LAK gives ordered ZrGe₀.₅Si₀.₅O₄ (C2/m) a me* of 0.48 m0.

PBE+D3(BJ) gives Hf₂P₃I₃ (Pm) (+2% biaxial strain parallel to (001)) a strain energy of 4.268 meV atom⁻¹ and a half-trace of the in-plane stress tensor (compression negative) of 1.147 GPa.

DFT (PBE) predicts that NbTe4 (P4/mcc) has a Voigt–Reuss–Hill shear modulus of 20.39 GPa, a Hill-averaged Young's modulus of 50.77 GPa, a C11 of 73.56 GPa, a C12 of 14.80 GPa, a C13 of 10.96 GPa and a C33 of 78.04 GPa.

DFT (PBEsol) gives M'-TaYO₄ (P2/c) (-1% biaxial strain parallel to (100)) a cell volume per atom of 11.9 Å³ per atom. Experiment gives unstrained TaYO4 (P2/c) a volume of 12.21 Å³/atom (diffraction).

DFT (PBE) gives hexagonal CrSi₂ (external pressure of 1.5 GPa) a volume change of -0.749 %.

r2SCAN meta-GGA gives CsRbSiBrI5 (Imm2) a d_max from Rb to its first coordination shell of 4.076 Å.

DFT (PBEsol) gives BaSrZr2O6 (P4/mmm) (+1% biaxial strain in the (001) plane) a cell volume per atom of 14.6 Å³ per atom.

SevenNet-0 (machine-learned potential) gives ordered Sc₀.₅In₀.₅N (P4/mmm) an energy relative to the C2/m ordering of 2.905 meV atom⁻¹.

optB88-vdW predicts that K2SnF6 (P-3) has a me* of 0.78 m0.

r2SCAN meta-GGA predicts that β-tin Ge has a N(E) within ~0.4 eV of EF of 0.365 states/eV per atom and a ΔE vs. the cubic diamond phase of 364.1 meV atom⁻¹.

r2SCAN meta-GGA predicts that CsCl-type RuTi (+2.4% strain along the [110] axis, no transverse cell relaxation) has a frequency of the lowest Γ-point optical mode (negative values denote imaginary frequencies) of 211.5 cm-1.

r2SCAN+rVV10 gives rock salt LiCl (Fm3̄m) a cell volume per atom of 16.3 Å³ per atom. Experiment gives it a volume of 17.00 Å³/atom (diffraction).

RPBE gives ordered HgS₀.₅Se₀.₅ (Amm2) (external pressure of 1 GPa) a computed energy gap of 0.00 eV.

BLYP gives Ga₂BiLaO₆ (R3) a K0 of 103 GPa.

DFT (PBEsol) predicts that Cs₃BrI₂ (C2/m) has a cell volume per atom of 43.5 Å³ per atom.

DFT (PBEsol) gives Ta₃LaPb₃O₁₂ (R3m) a me* of 0.70 m0.

PET-OMat-S (machine-learned potential) gives NiCoTiSi₃ (R3m) (-2% biaxial strain parallel to (0001)) a strain energy of 10.29 meV atom⁻¹ and a half-trace of the in-plane stress tensor (compression negative) of -6.174 GPa.

EAM (force field) predicts that Al₆CuNi₃Co₂ (Cm) (remark: without LO-TO splitting) has a top zone-centre optical mode of 313 cm-1.

DFT (PBE) gives DyCo2SnGe (I4mm) a N(E) within ~0.2 eV of EF of 1.609 states/eV per atom, a degree of spin polarisation around EF of -52.00 % and a largest atomic spin magnetic moment of 4.562 μ_B.

SevenNet-l3i5 (machine-learned potential) gives cinnabar-type HgO (remark: doubtful: it includes the strain energy of another functional's geometry) a heat of formation of -0.26 eV/atom. As measured, it has a formation enthalpy of -90.5 kJ/mol (yellow, hexagonal).

DFT (PBE) predicts that NbWCO (P3m1) has a N(E) within ~0.2 eV of EF of 0.857 states/eV per atom, a Fermi-surface average of vF of 1.975 10⁵ m/s, a C11 of 270.0 GPa, a C12 of 162.6 GPa, a C13 of 186.1 GPa and a C33 of 525.3 GPa.

SevenNet-0 (machine-learned potential) gives ZrVCN (P3m1) a heat of formation of -0.66 eV/atom.

DFT (PBEsol) predicts that Al₂NbTi (Cmmm) has a N(E) within ~0.2 eV of EF of 0.632 states/eV per atom, a Fermi-surface average of vF of 4.219 10⁵ m/s, a direction-averaged ωp of 4.963 eV and a ρ × λ (directional average) of 10.38 10⁻¹⁶ Ω m².

DFT (PBEsol) predicts that Hg8S5Se3 (P3m1) has a cell volume per atom of 26.8 Å³ per atom.

DFT (PBE) gives WHfO₄ (P2₁) (-1.5% biaxial strain parallel to (001)) a strain energy of 3.817 meV atom⁻¹ and a half-trace of the in-plane stress tensor (compression negative) of -2.384 GPa.

SevenNet-0 (machine-learned potential) predicts that Ni₂PtMn (P2/m) has a K0 of 164 GPa.

DFT (PBE) gives ZrCrCN (Cm) a N(E) within ~0.4 eV of EF of 0.194 states/eV per atom and a largest atomic spin magnetic moment of 2.140 μ_B.

DFT (PBEsol) gives GeSiO4 (Pc) a cell volume per atom of 15.3 Å³ per atom.

DFT (PBEsol) gives BaSrW2O8 (I-4) (+2.25% biaxial strain in the (001) plane, other dimensions held) a mean nearest-neighbor separation of 1.942 Å, a shortest O nearest-neighbour distance of 1.797 Å and a d_max from O to its first coordination shell of 1.800 Å.

r2SCAN meta-GGA predicts that Sn₂In₂Au (C2/c) (+1.2% uniaxial deformation along [001]) (remark: doubtful) has a strain energy of 0.258 meV atom⁻¹.

DFT (PBEsol) predicts that Zr₃C₂ (P6₃/mmc) has a heat of formation of -0.79 eV/atom.

r2SCAN meta-GGA predicts that GeSiC2 (P3m1) has a me* of 0.36 m0.